{"compound": "copper germanium selenide (Cu2GeSe3)", "space_group": "P31m", "method": "revTPSS", "remark": "doubtful: it includes the strain energy of another functional's geometry", "formation energy from the elements [eV per atom]": -0.08, "lab value": "Cu2GeSe3 (Cc): formation enthalpy = -173.9 kJ/mol (powder, 298 K, EMF with a solid Cu+ electrolyte)"}
{"compound": "TiIrAl3", "space_group": "P3m1", "method": "HSE", "formation energy from the elements [eV per atom]": -0.59}
{"compound": "ordered In0.5Ga0.5As0.75P0.25", "space_group": "R3m", "method": "PET-OMat-S (machine-learned potential)", "formation energy from the elements [eV per atom]": -0.15}
{"compound": "LaZn2Al2", "space_group": "P4/mmm", "method": "WC", "formation energy from the elements [eV per atom]": -0.41}
{"compound": "CdY2ScC", "space_group": "P4/mmm", "method": "PET-MAD-S 1.6 (machine-learned potential)", "formation energy from the elements [eV per atom]": -0.53}
{"compound": "Ti2MoRu", "space_group": "P4/mmm", "method": "RPA@r2SCAN", "formation energy from the elements [eV per atom]": -0.38}
{"compound": "IrPt", "space_group": "Pm-3m", "method": "vdW-DF2", "formation energy from the elements [eV per atom]": 0.33}
{"compound": "ordered Cs0.5K0.5CdAs0.5P0.5", "space_group": "C2/m", "method": "GGA-PBEsol", "formation energy from the elements [eV per atom]": -0.36}
{"compound": "InGa2BP4", "space_group": "R3m", "method": "HSE", "formation energy from the elements [eV per atom]": -0.20}
{"compound": "InGaNBi", "space_group": "P3m1", "method": "GGA-PBEsol", "formation energy from the elements [eV per atom]": 0.16}
{"compound": "TiAuGa", "space_group": "F-43m", "method": "RPA@r2SCAN", "formation energy from the elements [eV per atom]": -0.38}
{"compound": "Ru2PdAl3", "space_group": "Cmmm", "method": "GGA-PBEsol", "formation energy from the elements [eV per atom]": -0.82}
{"compound": "CdZn2S2Se", "space_group": "Imm2", "method": "LDA", "remark": "doubtful: it includes the strain energy of another functional's geometry", "formation energy from the elements [eV per atom]": -0.68}
{"compound": "indium bismuthide (InBi)", "space_group": "I4/m", "method": "HSE", "formation energy from the elements [eV per atom]": 0.05}
{"compound": "ordered La2GaSn1.5Ge1.5", "space_group": "C2", "method": "WC", "remark": "doubtful: it includes the strain energy of another functional's geometry", "formation energy from the elements [eV per atom]": -0.65}
{"compound": "RbAgZnSe2", "space_group": "Cmme", "method": "rSCAN", "remark": "doubtful: it includes the strain energy of another functional's geometry", "formation energy from the elements [eV per atom]": -0.82}
{"compound": "ordered CoPSe0.25S0.75", "space_group": "R3", "method": "LDA", "remark": "doubtful: it includes the strain energy of another functional's geometry", "formation energy from the elements [eV per atom]": -0.74}
{"compound": "NiRh5", "space_group": "P-6m2", "method": "vdW-DF-cx", "formation energy from the elements [eV per atom]": 0.06}
{"compound": "potassium hexafluoroiridate(V) (KIrF6)", "space_group": "R-3m", "method": "LAK", "remark": "doubtful: it includes the strain energy of another functional's geometry", "formation energy from the elements [eV per atom]": -2.22}
{"compound": "HfZr3C", "space_group": "Pm-3m", "method": "GGA-PBEsol", "formation energy from the elements [eV per atom]": -0.27}
{"compound": "Al3SiCN3", "space_group": "Pm", "method": "SCAN+rVV10", "formation energy from the elements [eV per atom]": -1.34}
{"compound": "ordered CuAlSe1.5S0.5", "space_group": "C2", "method": "GGA-PBEsol", "formation energy from the elements [eV per atom]": -0.66}
{"compound": "Li4NI", "space_group": "P4/nmm", "method": "LDA", "formation energy from the elements [eV per atom]": -0.68}
{"compound": "NaAgGe2H6", "space_group": "Pm", "method": "r²SCAN", "formation energy from the elements [eV per atom]": 0.09}